DFT results

hafnium arsenide (HfAs) (R3m) by HSE06 -> calculated energy band gap 0.0 eV
gadolinium bismuth oxide (Gd2BiO2) (I4/mmm), -0.5% uniaxial strain along [001] by PBEsol+SOC -> magnetic moment 2.8 Bohr magnetons per atom
BaTa2O6 (barium metatantalate) (P-31m) by PBEsol -> bulk elastic modulus 96 GPa
strontium copper germanide (SrCuGe2) (R-3m) by r2SCAN -> mass per unit volume 5.827 g/cm3, mean nearest-neighbor separation 2.665 Å, lattice constant a 4.097 Å, unit-cell parameter c 17.43 Å, avg. NN distance at the Cu site (6 neighbors) 2.501 Å
wurtzite cadmium selenide, -0.5% biaxial strain in the (10-10) plane by PET-OMat-S (machine-learned potential) -> lattice thermal conductivity at 300 K, averaged over x, y and z 8.431 W/m·K, lattice thermal conductivity κ⊥ (normal to c) at 300 K 8.312 W/m·K, c-axis lattice thermal conductivity at 300 K 8.670 W/m·K, κl,avg (300 K, no isotope scattering) 8.620 W/m·K; vs expt.: unstrained CdSe (P63mc): thermal conductivity = 0.063 W/(cm K) (300 K); unstrained CdSe (hexagonal, P63mc): thermal conductivity = 6.9 W/(m K) (single crystal, along c); unstrained CdSe (hexagonal, point group 6mm, P63mc): thermal conductivity = 6.2 W/(m K) (single crystal, in the basal plane, 293 K)
H2ScBr5 (P1) by HSE06+D3(BJ) -> bulk elastic modulus 14 GPa
ordered In0.5Ga0.5N (R3m), +1% biaxial strain in the (0001) plane by r2SCAN -> calculated energy band gap 0.5 eV; vs expt.: In0.5Ga0.5N (alloy, wurtzite, P63mc): band gap = 1.75 eV (film, 295 K, optical absorption)
AuAsTe4 (C2/m), at 3 GPa by r2SCAN -> density of states within about 0.2 eV of the Fermi energy 0.452 states/eV per atom